[hybrid DFT (HSE06)] Ni5SbTe2 [I4/mmm, No. 139] (remark: doubtful: it includes the strain energy of another functional's geometry): E_form = -0.2 eV atom⁻¹
[DFT (PBEsol)] Ta3N2S [P63/mmc]: E_form = -0.9 eV atom⁻¹
[WC] Ba2ZrPtO6 [Fm-3m, No. 225] (remark: doubtful: it includes the strain energy of another functional's geometry): E_form = -2.5 eV atom⁻¹
[TM] Y2Hf2O7 (yttrium hafnate) [C2/m, No. 12] (remark: doubtful: it includes the strain energy of another functional's geometry): E_form = -3.5 eV atom⁻¹
[MS-B86bl] VAg [Pmma, No. 51] (remark: doubtful: it includes the strain energy of another functional's geometry): E_form = 0.4 eV atom⁻¹
[hybrid DFT (HSE06)] L21 ZrPd2Al: E_form = -1.0 eV atom⁻¹
[r2SCAN+D3(BJ)] orthorhombic SiS2 [Ibam]: E_form = -0.8 eV atom⁻¹; vs experimental value: formation enthalpy -250 kJ/mol (298 K, thermochemical tables)
[SevenNet-l3i5 (machine-learned potential)] SrGeSO6 [P312]: E_form = -1.6 eV atom⁻¹